DFT results

With DFT-PBEsol, we obtain for Ga$_5$P$_4$As (space group R3m) (uniaxial strain ε = -0.8% along [1-100]) a mean transverse strain of 0.186 %.
Calculations on MgZn$_2$O$_3$ (space group P-3m1) (P = 6 GPa) with HSEsol yield a calculated smallest direct gap of 3.614 eV. Experiment gives MgZn2O3 (alloy, P63mc) a band gap of 3.99 eV (film, optical transmission).
With DFT-PBEsol, we obtain for LaYTa$_2$O$_8$ (space group P2) (ε = +1.6% along [001], all other strain components zero) an energy relative to the unstrained cell of 2.622 meV/atom and a uniaxial stress, positive in tension of 4.465 GPa.
With DFT-PBE, we obtain for Li$_4$MoFe$_3$P$_4$ (space group Amm2) (-2% (100) biaxial strain) a longest distance from P to its first shell of neighbours of 2.820 Å and a strain normal to the (100) plane of 1.428 %.